Computed values

tetragonal BaMoS4 (No. 88), (001) facet, slab thickness = 8.1 Å by PBEsol -> surface energy 0.2 J/m²
zinc-blende BAs by PBEsol -> lattice constant a 4.781 Å, density 5.212 g/cm³, mean distance to the nearest neighbour 2.070 Å, mean distance from As to its 4 nearest neighbours 2.070 Å [experimental value: a = 4.779 Å (powder, 300 K, X-ray diffraction), density = 5.22 g/cm³ (zincblende, 300 K)]
hexagonal MoSeTe (No. 186), 2D form, 3 ML by rev-vdW-DF2 -> calculated smallest direct gap 0.228 eV
3R-WS2 (No. 160), 2D form, thickness 1 layer by PBE0 -> electron affinity 3.4 eV
triclinic BiSbSeTe2 (No. 1), Pb atom occupying a Bi lattice site (next to 4 Se and 2 Te), sublattice concentration 1/6 by r2SCAN+rVV10 -> substitution energy -0.1 eV
B2 MgAu (No. 221) by LDA -> density of states within about 0.4 eV of the Fermi level 0.270 states/eV per atom
cubic Na3SbSe4 by r2SCAN -> highest zone-centre vibration of the computed cell 253.8 cm⁻¹
rock-salt TiN, (001) facet, slab thickness = 14.7 Å by PBEsol -> surface energy 1.5 J/m²
rhombohedral In2Ga2PAs3 (No. 160), Hg atom occupying an In lattice site (next to 3 As and 1 P), sublattice concentration 1/8 by r2SCAN -> lattice constant a 4.109 Å, lattice constant c 40.79 Å, mean distance from the doped site to its 4 nearest neighbours 2.579 Å, change in volume per atom -0.358 %
trigonal In3Al3SbP2As3 (No. 157) by SevenNet-0 (machine-learned potential) -> formation energy -0.3 eV per atom
rhombohedral InAlS3 (No. 161) by PET-OMat-S (machine-learned potential) (remark: without LO-TO splitting) -> highest zone-center phonon frequency 348 cm⁻¹
cubic ordered Zn0.25Cd0.75O (No. 221) by r2SCAN -> formation energy -1.2 eV per atom
tetragonal BaSrTi2O6 (No. 99), In atom occupying a Ti lattice site (site 1 of 2), sublattice concentration 1/8 by PBEsol (remark: doubtful) -> net spin moment of the cell 0.284 μB, largest spin moment on one atom 0.020 μB
CdSb-type ZnSb, Sn atom occupying a Sb lattice site, sublattice concentration 1/16 by r2SCAN+D3(BJ)-ATM -> calculated widest gap near the Fermi level 0.245 eV, calculated gap between filled and empty levels 0.000 eV [experimental value: undoped ZnSb (Pbca): band gap = 0.5 eV]
NbSi2C3 (P3m1), neutral Si vacancy (site 2 of 2), 24-atom cell by PBEsol -> density of states within about 0.4 eV of the Fermi level 0.272 states/eV per atom
tetragonal Li4NH (No. 88), (110) facet, slab thickness = 8.5 Å by HSE06@PBE -> calculated smallest direct gap 2.911 eV
trigonal ordered W0.5Mo0.5N (No. 156), (11-20) facet, slab thickness = 7.3 Å by PBE -> work function 4.2 eV
SrCl2, (010) film, about 13 Å thick, with F for the outermost Cl by PBEsol -> calculated smallest direct gap 5.008 eV
MgZn5O6 (C2) by PBE+D3(BJ) -> calculated smallest direct gap 1.075 eV
In2GaAl3N6 (P3m1), neutral N vacancy (site 6 of 6), 36-atom cell by PBE -> calculated widest gap near the Fermi level 0.923 eV, calculated gap between filled and empty levels 0.000 eV
AuIn2 (P4/nmm), neutral In vacancy (next to 1 Au and 12 In), 24-atom cell, In-rich by PBE -> formation energy 0.3 eV
monoclinic AlBAs2 (No. 12), (110) facet, slab thickness = 7.0 Å by LDA (remark: doubtful: it includes the strain energy of another functional's geometry) -> surface energy 1.2 J/m²
monoclinic Mo2CoS4 (No. 12), (100) facet, slab thickness = 16.6 Å by PET-OMat-S (machine-learned potential) -> surface energy 2.3 J/m²
Ni, (110) film, about 7 Å thick, with Fe for the outermost Ni by PBEsol -> work function 4.0 eV